## orthorhombic TiNbCo4Al2 [Pmm2]
LDA results
remark: doubtful: it includes the strain energy of another functional's geometry
formation energy per atom: -0.29 eV/atom

## tetragonal Ag2AlGaSe4 [I-4]
WC results
remark: doubtful: it includes the strain energy of another functional's geometry
formation energy per atom: -0.49 eV/atom

## monoclinic Pb4GeSn3 [Cm]
MACE-MPA-0 (machine-learned potential) results
formation energy per atom: 0.19 eV/atom

## La2Cl3Br3 [Pm]
PBE results
remark: doubtful: it includes the strain energy of another functional's geometry
formation energy per atom: -2.27 eV/atom

## rhombohedral BiSb [R3m]
rSCAN results
formation energy per atom: -0.01 eV/atom

## rhombohedral Sn2BiTaO6 [R-3]
PBEsol results
formation energy per atom: -1.76 eV/atom

## tetragonal CaLiSi [P4/nmm]
r2SCAN results
remark: doubtful: it includes the strain energy of another functional's geometry
formation energy per atom: -0.33 eV/atom

## orthorhombic TiMo2NbO8 [Immm]
optB88-vdW results
formation energy per atom: -2.64 eV/atom

## HfTiO4 [P-4m2]
PBE results
remark: doubtful: it includes the strain energy of another functional's geometry
formation energy per atom: -3.17 eV/atom
experiment: HfTiO4 (orthorhombic alpha-PbO2 type, disordered, Pbcn): formation enthalpy -2034 kJ/mol (powder, 298 K, oxide-melt solution calorimetry with tabulated oxide enthalpies)

## damiaoite (PtIn2)
PBE results
formation energy per atom: -0.48 eV/atom

## trigonal GeSi3O8 [P3]
SevenNet-l3i5 (machine-learned potential) results
formation energy per atom: -2.49 eV/atom

## D03 TaW3
PBEsol results
formation energy per atom: -0.09 eV/atom

## tetragonal ThNi2Si2 [I4/mmm]
AM05 results
remark: doubtful: it includes the strain energy of another functional's geometry
formation energy per atom: -0.94 eV/atom

## orthorhombic ScB5N6 [Amm2]
revPBE results
remark: doubtful: it includes the strain energy of another functional's geometry
formation energy per atom: -0.82 eV/atom

## rhombohedral BeTiCTe [R3m]
rev-vdW-DF2 results
formation energy per atom: 0.24 eV/atom

## orthorhombic W2CrO9 [Cmmm]
PBEsol results
formation energy per atom: -1.88 eV/atom

## orthorhombic InGaAlSb3 [Imm2]
LDA results
formation energy per atom: -0.12 eV/atom

## orthorhombic In3Pb [Cmmm]
PET-OMAD-S (machine-learned potential) results
remark: doubtful
formation energy per atom: 0.00 eV/atom

## BaPbS2 [R-3m]
PBEsol results
remark: doubtful
formation energy per atom: -1.33 eV/atom

## CrOCl, sheet
WC results
formation energy per atom: -1.69 eV/atom

## rhombohedral Sn4PbS3Te2 [R3m]
RPBE results
remark: doubtful: it includes the strain energy of another functional's geometry
formation energy per atom: -0.32 eV/atom

## Ta8C3N5 [Pmm2], Pmm2 order with 42% unlike pairs
MACE-MPA-0 (machine-learned potential) results
formation energy per atom: -0.84 eV/atom

## tetragonal NaBrF [I4/mmm]
PBEsol results
formation energy per atom: -1.77 eV/atom

## rhombohedral InGa2AlS6 [R3]
PBE results
formation energy per atom: -0.62 eV/atom